| crystal | space group | theory | remark | result | lab value |
|---|---|---|---|---|---|
| Be (beryllium) | P63/mmc | r²SCAN+D4 | - | volume 7.8 A^3/atom | volume 8.11 Å³/atom (diffraction) |
| Ag2Nb(S2)(P2S6) | Pnma | HSE06+D3 | - | cell parameter a 11.988 Å; b-axis lattice constant 26.304 Å; c lattice constant 6.643 Å | a = 12.219, b = 26.372, c = 6.752 Å (diffraction, on the paper's own axes) |
| 1T-PtS2 | P-3m1 | B3LYP | it relaxed far from the starting structure | ΔE_f -0.43 eV per atom | formation enthalpy -110.9 kJ/mol (hexagonal, 298 K) |
| tetragonal trizinc diphosphide | - | LAK | - | volume 19.0 A^3/atom | volume 18.59 Å³/atom (diffraction) |
| Pb5S2I6 | C2/m | r²SCAN+rVV10 | - | ΔE_f -0.72 eV per atom | - |
| mohite (dicopper tin trisulfide) | - | r²SCAN+D4 | without LO-TO splitting | top zone-centre optical mode 360 cm⁻¹ | - |
| rock-salt YbS | Fm-3m | HSE06+D3 | - | ε_∞ 7.24 | - |
| HoIr | Pm-3m | r²SCAN+D4 | 4f moments left out | Ir spin moment 0.18 Bohr magnetons | - |